{"formula": "ordered Si3.5Ge1.5C2", "sg": "Imm2", "case": "(001) plane strained biaxially by +3%", "xc": "MACE-MPA-0 (machine-learned potential)", "cell volume per atom [Å3/atom]": 14.7}
{"formula": "ordered CuIn0.5Al0.5O2", "sg": "P-6m2", "case": "at 2 gigapascals", "xc": "MACE-MPA-0 (machine-learned potential)", "cell volume per atom [Å3/atom]": 12.1}
{"formula": "Mg2AgCd", "sg": "Fm-3m", "case": "+2% uniaxial deformation along [111]", "xc": "PET-MAD-S 1.6 (machine-learned potential)", "cell volume per atom [Å3/atom]": 19.3}
{"formula": "PtReSe4", "sg": "P2/m", "xc": "rev-vdW-DF2", "cell volume per atom [Å3/atom]": 20.7}
{"formula": "ordered SnZr0.5Ti0.5O3", "sg": "Pmm2", "case": "+1% uniaxial deformation along [001]", "xc": "PBE", "cell volume per atom [Å3/atom]": 14.5}
{"formula": "Sn2SiGe3", "sg": "Cm", "case": "+1% uniaxial deformation along [010]", "xc": "GFN1-xTB (tight binding)", "cell volume per atom [Å3/atom]": 26.4}
{"formula": "SrCdRuO4", "sg": "I4mm", "xc": "PBEsol", "cell volume per atom [Å3/atom]": 12.8}
{"formula": "NaPb3", "sg": "P4/mmm", "case": "(110) plane strained biaxially by -2.25%", "xc": "r2SCAN", "cell volume per atom [Å3/atom]": 28.8, "experimental value": "unstrained NaPb3 (Pm-3m): volume 28.93 Å³/atom (diffraction)"}
{"formula": "Cs6NiO4", "sg": "P63mc", "xc": "PBE+U", "cell volume per atom [Å3/atom]": 29.8}
{"formula": "Zr3Mo3CN5", "sg": "P3m1", "xc": "PBE", "cell volume per atom [Å3/atom]": 11.2}
{"formula": "GaAl2N3", "sg": "P3m1", "case": "P3m1 chemical order, 17% hetero-pairs", "xc": "LDA", "cell volume per atom [Å3/atom]": 10.5}
{"formula": "Bi2AlN3", "sg": "P-3m1", "case": "at 3 gigapascals", "xc": "PBE", "cell volume per atom [Å3/atom]": 13.8}
{"formula": "TaNb2N3", "sg": "Amm2", "case": "-1.5% uniaxial deformation along [100]", "xc": "PET-MAD-S 1.6 (machine-learned potential)", "cell volume per atom [Å3/atom]": 10.8}
{"formula": "ordered Hf0.25Zr0.5Ti0.25N", "sg": "P2/m", "case": "(001) plane strained biaxially by +1.2%", "xc": "PET-OMAD-S (machine-learned potential)", "cell volume per atom [Å3/atom]": 11.2}
{"formula": "Co2AuBi", "sg": "P21", "case": "at 4 gigapascals", "xc": "PBE", "cell volume per atom [Å3/atom]": 16.5}
{"formula": "RbSO2F", "sg": "P21/m", "xc": "PBEsol", "cell volume per atom [Å3/atom]": 19.1, "experimental value": "volume 19.16 Å³/atom (diffraction)"}
{"formula": "LaLuAl2O6", "sg": "I-42m", "case": "at 12 gigapascals", "xc": "r2SCAN", "cell volume per atom [Å3/atom]": 9.8}
{"formula": "ScGaSb2", "sg": "C2221", "xc": "PBEsol", "cell volume per atom [Å3/atom]": 22.8}
{"formula": "ordered Sn0.125Ge0.875", "sg": "P-43m", "xc": "PBE", "cell volume per atom [Å3/atom]": 25.6}
{"formula": "NiCuAl", "sg": "Cm", "xc": "PBE", "cell volume per atom [Å3/atom]": 12.4}
{"formula": "PbHf3O4H6", "sg": "Fm-3m", "case": "at 12 gigapascals", "xc": "SevenNet-0 (machine-learned potential)", "cell volume per atom [Å3/atom]": 10.0}
{"formula": "NiVSbO6", "sg": "Cc", "xc": "SevenNet-l3i5 (machine-learned potential)", "remark": "not the ground state", "cell volume per atom [Å3/atom]": 14.7}
{"formula": "ordered SnS0.5Se0.5", "sg": "Imma", "xc": "PBE", "cell volume per atom [Å3/atom]": 26.4}
{"formula": "SrHfCu10", "sg": "P6/mmm", "case": "(10-10) plane strained biaxially by +1.5%", "xc": "SevenNet-l3i5 (machine-learned potential)", "cell volume per atom [Å3/atom]": 15.0}
{"formula": "indium monoantimonide-I", "xc": "PBE+D4", "cell volume per atom [Å3/atom]": 35.3, "experimental value": "volume 33.85 Å³/atom (diffraction)"}
{"formula": "Co2Pt2SnSb", "sg": "R3m", "xc": "PET-OMat-S (machine-learned potential)", "cell volume per atom [Å3/atom]": 19.0}
{"formula": "AlN", "sg": "F-43m", "xc": "AM05", "cell volume per atom [Å3/atom]": 10.5, "experimental value": "AlN (P63mc): volume 10.43 Å³/atom (diffraction)"}
{"formula": "ordered Sn2.25Si0.75O4", "sg": "C222", "xc": "r2SCAN", "cell volume per atom [Å3/atom]": 14.4}
{"formula": "In2AsSb", "sg": "P3m1", "case": "at 1.5 GPa", "xc": "rSCAN", "cell volume per atom [Å3/atom]": 30.7}
{"formula": "Rb4CoO3", "sg": "P-1", "xc": "PBE+U", "cell volume per atom [Å3/atom]": 23.9}
{"formula": "GeSiO4", "sg": "Cc", "xc": "PBEsol", "cell volume per atom [Å3/atom]": 15.1}
{"formula": "Ge2SiN4", "sg": "R3m", "case": "+4.5% biaxial strain in the (11-20) plane", "xc": "PET-OMAD-S (machine-learned potential)", "cell volume per atom [Å3/atom]": 10.1}